Computed values

- ordered In0.6Ga0.4As (Imm2, No. 44), (100) facet, 8.4-Å-thick slab: PBE0 IP 5.67 eV
- ZnAl2Se4 (I-4), neutral Al vacancy (site 1 of 2), 35-atom cell: PBE0@PBE calculated maximum gap around the Fermi energy 2.168 eV, calculated energy gap between occupied and unoccupied states 1.174 eV, total spin moment m_s of the cell 3 μB, largest atomic spin magnetic moment 0.238 μB; vs experiment: undoped ZnAl2Se4 (I-4): band gap = 3.5 eV (single crystal, 298 K)
- CuNiCo (Imm2, No. 44), (010) facet, 8.8-Å-thick slab: DFT (PBE) net magnetic moment μ 0.79 Bohr magnetons per atom
- BiBr3 (bismuth bromide), nanosheet: HSE06@PBE calculated E_gap 3.78 eV
- Al2Ni2Co (Imm2, No. 44), (010) facet, 5.3-Å-thick slab: DFT (PBE) work function 4.54 eV
- WNbO4 (Cmmm, No. 65): DFT (PBE) Debye temperature from elastic constants 567.5 K
- V2CdZnO7 (C2, No. 5): DFT (PBEsol) bulk modulus B_0 102 GPa
- ordered CdSe0.5Te0.5 (P3m1, No. 156), (11-20) facet, 9.1-Å-thick slab: HSE06@PBE IP 6.06 eV
- hexagonal close-packed iridium, (10-10) facet, 14.1-Å-thick slab: MEAM (force field) E_surf 2.86 J m⁻²
- InAl2P2As (P3m1): DFT (PBEsol) lattice parameter along the a axis 4.005 angstrom, c 9.856 angstrom
- Ni2CeSiGe (I4mm, No. 107): DFT (PBE) enthalpy of formation -0.74 eV per atom
- AlFe2B2 (Cmmm, No. 65), (100) facet, 8.7-Å-thick slab: DFT (PBEsol) net magnetic moment μ 0.38 Bohr magnetons per atom
- SnSSe (P6_3mc, No. 186), nanosheet, 3 ML: DFT-LDA calculated E_gap 0.34 eV; vs experiment: SnSSe (alloy, P-3m1): band gap = 1.59 eV (nanostructure, diffuse reflectance)
- PbMg5 (P-62m, No. 189), (10-10) facet, 14.5-Å-thick slab: DFT-LDA (remark: doubtful: it includes the strain energy of another functional's geometry) E_surf 0.81 J m⁻²
- RuReB4 (P-6m2, No. 187), neutral boron vacancy (site 1 of 2), 24-atom cell, μ_i = μ_i(pure element): PET-OMat-S (machine-learned potential) formation energy E_f 1.94 eV
- AlPdTiAs (Pmn2_1, No. 31), (100) facet, 5.4-Å-thick slab: DFT (PBE) work function 4.39 eV
- Ga6P5As (P3m1, No. 156), neutral hydrogen interstitial, 48-atom cell, μ_i = μ_i(pure element): DFT (PBE) (remark: doubtful: it includes the strain energy of another functional's geometry) formation energy E_f 2.10 eV
- NiFe2 (P-3m1, No. 164), (0001) facet, 4.9-Å-thick slab: DFT (PBE) DOS near E_F (about ±0.2 eV) 0.887 states/eV per atom, near-E_F spin polarization -65.94 %, largest atomic spin magnetic moment 2.942 μB
- Al2GaInP4 (Pm, No. 6), neutral phosphorus antisite on the gallium site, 32-atom cell, μ_i = μ_i(pure element): MACE-MPA-0 (machine-learned potential) formation energy E_f 2.15 eV
- HgCdSeTe (R3m, No. 160), antimony substitutional on selenium, 1 in every 7 substituted: rSCAN (remark: doubtful) total spin moment m_s of the cell 0.000 μB, largest atomic spin magnetic moment 0.000 μB
- HgCd5STe5 (P3m1, No. 156): HSE03 calculated maximum gap around the Fermi energy 0.323 eV, calculated energy gap between occupied and unoccupied states 0.323 eV
- InAlSc4N6 (C2/m, No. 12), (010) facet, 9.4-Å-thick slab: DFT-LDA electron affinity χ 2.92 eV
- TaNbC2 (C2/m): SevenNet-l3i5 (machine-learned potential) G_H 162.0 GPa, polycrystalline Young's modulus (Hill) 414.1 GPa, VRH Poisson's ratio 0.278, polycrystalline longitudinal elastic wave velocity v_l 6.952 km/s, v_t (polycrystal) 3.855 km/s, Debye temperature from elastic constants 569.0 K
- CsGeBr2Cl (Cm, No. 8), (010) facet, 4.0-Å-thick slab: DFT (r2SCAN) IP 6.06 eV